Calculations on Cu2CdGeS2Se2 (Fmm2, orthorhombic) with CAM-B3LYP (remark: without LO-TO splitting) yield a highest phonon wavenumber at q = 0 (without LO–TO splitting) of 367 cm^-1. With HSE06, we obtain for FeCo2AlC (P4/mmm, tetragonal) ((100) biaxial strain, ε = +1%) (remark: doubtful: the reference from which the result counts may be unsound; without LO-TO splitting) a highest phonon wavenumber at q = 0 (without LO–TO splitting) of 756 cm^-1. With PBEsol, we obtain for Cs2KRbTe2 (P-4m2, tetragonal) (remark: without LO-TO splitting) a highest phonon wavenumber at q = 0 (without LO–TO splitting) of 92 cm^-1. With r²SCAN, we obtain for AuAg (Pmmn, orthorhombic) (remark: without LO-TO splitting) a highest phonon wavenumber at q = 0 (without LO–TO splitting) of 156 cm^-1. With r²SCAN, we obtain for SrO (P63/mmc) (started as P63/mmc) (remark: without LO-TO splitting) a highest phonon wavenumber at q = 0 (without LO–TO splitting) of 319 cm^-1. As measured, SrO (Fm-3m) has a highest zone-centre phonon of 227 cm⁻¹ (infrared dielectric response). Calculations on Y2CBr2 (R-3m, rhombohedral) (+3.6% shear deformation between [11-20] and [0001]) with PET-MAD-S 1.6+D3(BJ) (machine-learned potential) (remark: without LO-TO splitting) yield a highest phonon wavenumber at q = 0 (without LO–TO splitting) of 501 cm^-1. With PET-OMAD-S (machine-learned potential), we obtain for Al3P2As (C222, orthorhombic) (remark: without LO-TO splitting) a highest phonon wavenumber at q = 0 (without LO–TO splitting) of 432 cm^-1. Calculations on Y3InC (Pm-3m, cubic) with PBEsol (remark: without LO-TO splitting) yield a highest phonon wavenumber at q = 0 (without LO–TO splitting) of 315 cm^-1. Calculations on Ge3Si2C (I-4m2) with LDA (remark: without LO-TO splitting) yield a highest phonon wavenumber at q = 0 (without LO–TO splitting) of 554 cm^-1. Calculations on ZrZnBi (I4/mmm, tetragonal) with PET-OMat-S (machine-learned potential) (remark: without LO-TO splitting) yield a highest phonon wavenumber at q = 0 (without LO–TO splitting) of 217 cm^-1. Calculations on Cs2Al2P2S (C2/m, monoclinic) with PET-OMat-S (machine-learned potential) (remark: without LO-TO splitting) yield a highest phonon wavenumber at q = 0 (without LO–TO splitting) of 423 cm^-1. With r²SCAN, we obtain for SrPtGe3 (I4mm, tetragonal) (remark: without LO-TO splitting) a highest phonon wavenumber at q = 0 (without LO–TO splitting) of 218 cm^-1. Calculations on sodium peroxide (NaO) (P6_3/mmc, hexagonal) with PBEsol (remark: without LO-TO splitting) yield a highest phonon wavenumber at q = 0 (without LO–TO splitting) of 783 cm^-1. Experiment gives NaO (P-62m) a highest zone-centre phonon of 794 cm⁻¹ (powder, Raman). With r²SCAN, we obtain for In2B2PSb3 (P3m1, trigonal) (remark: without LO-TO splitting) a highest phonon wavenumber at q = 0 (without LO–TO splitting) of 633 cm^-1. With r²SCAN, we obtain for Cu2CaCl4 (P-42m, tetragonal) (remark: without LO-TO splitting) a highest phonon wavenumber at q = 0 (without LO–TO splitting) of 279 cm^-1. Calculations on BeZn3S3Te (P3m1, trigonal) with PBEsol (remark: without LO-TO splitting) yield a highest phonon wavenumber at q = 0 (without LO–TO splitting) of 571 cm^-1. With r²SCAN, we obtain for InGa3AsSb3 (Cm, monoclinic) (at 1.5 gigapascals) (remark: without LO-TO splitting) a highest phonon wavenumber at q = 0 (without LO–TO splitting) of 183 cm^-1. With r²SCAN, we obtain for RuCoNiAl3 (P4mm, tetragonal) ((110) biaxial strain, ε = -1%) (remark: without LO-TO splitting) a highest phonon wavenumber at q = 0 (without LO–TO splitting) of 420 cm^-1. With PBEsol, we obtain for VPd3Se4 (P-43m, cubic) (cell parameters taken from VNi3Se4) (remark: without LO-TO splitting) a highest phonon wavenumber at q = 0 (without LO–TO splitting) of 285 cm^-1. Calculations on ScO2 (C2/m) (+1.5% uniaxial strain along [100]) with BLYP (remark: without LO-TO splitting) yield a highest phonon wavenumber at q = 0 (without LO–TO splitting) of 834 cm^-1. With PET-OMat-S (machine-learned potential), we obtain for Pb2Fe2OS2F2 (I4/mmm, tetragonal) (ε_biax = -3% in the (001) plane, all other strains zero) (remark: without LO-TO splitting) a highest phonon wavenumber at q = 0 (without LO–TO splitting) of 624 cm^-1. Calculations on MgLa2Y (P4mm, tetragonal) (ε_biax = +1.6% in the (001) plane, all other strains zero) with SOGGA (remark: without LO-TO splitting) yield a highest phonon wavenumber at q = 0 (without LO–TO splitting) of 201 cm^-1. Calculations on SrZnB2O5 (C2) with r²SCAN (remark: without LO-TO splitting) yield a highest phonon wavenumber at q = 0 (without LO–TO splitting) of 1364 cm^-1. Calculations on In2AlGaTe4 (P1, triclinic) with PET-OMat-S (machine-learned potential) (remark: without LO-TO splitting) yield a highest phonon wavenumber at q = 0 (without LO–TO splitting) of 305 cm^-1.